According to DFT (r2SCAN), TiSiS (I4/mmm, #139) has a volume of 15.0 Å³/atom. According to DFT (r2SCAN), Nb<sub>3</sub>GaB<sub>5</sub> (P-62m, #189) has a width of the hyperbolic range of photon energy of 0.00 eV, a chroma C* of 11, a lightness L* of 83, a redness a* of 2, a yellowness b* of 11 and a least plasma energy over polarisations of 5.28 eV. At the PBEsol with the coupling to phonons level, AcNiSn2 (Cmcm) shows a Sommerfeld coefficient γ of 6.47 mJ/(mol K²). According to PBEsol, harmonic, rock-salt thorium monosulfide (element: Th) has a root-mean-square displacement of Th along one axis at 298 K by PBEsol of 0.073 Å. According to DFT (r2SCAN), CaPt2Zn3 (P6/mmm) has a formation energy of -0.70 eV/atom. At the hybrid DFT (HSE06) level, AuSH (Aem2) shows a calculated band gap of 2.56 eV. At the DFT (r2SCAN) level, ErTaO4 (I41/amd) shows a formation energy of -3.43 eV/atom. At the DFT (r2SCAN) level, CsWO<sub>2</sub>F<sub>3</sub> (Ima2, #46) shows a volume of 18.2 Å³/atom. According to DFT (r2SCAN), KSeO2F (Pc) has a highest vibration at Γ, without the longitudinal shift of 908 cm⁻¹, a strongest Raman line between 120 and 400 cm⁻¹ of 332 cm⁻¹, a scattering efficiency of the strongest Raman line between 120 and 400 cm⁻¹ of 277.1 10⁻⁹ per cm and steradian, a scattering efficiency of all the Raman lines between 120 and 400 cm⁻¹, longitudinal ones aside of 795.9 10⁻⁹ per cm and steradian and a share of the strongest Raman line between 120 and 400 cm⁻¹ in the spectrum's area of 22 %. At the r2SCAN, for the best-conducting or the mean polarisation level, SrAgBr (P4/nmm, #129) shows an energy of the lowest plasmon for the best-conducting or the mean polarisation of 3.01 eV. According to hybrid DFT (HSE06), Cu2GaAlTe4 (I-4) has a calculated least direct gap of 1.68 eV and a density of 5.51 g/cm³. In the lab, Cu2GaAlTe4 (alloy, I-42d) shows a band gap of 1.42 eV (nanostructure). According to DFT (r2SCAN), GeP2 (Pbam) has a density of 3.29 g/cm³ and a cohesive energy of 3.57 eV/atom.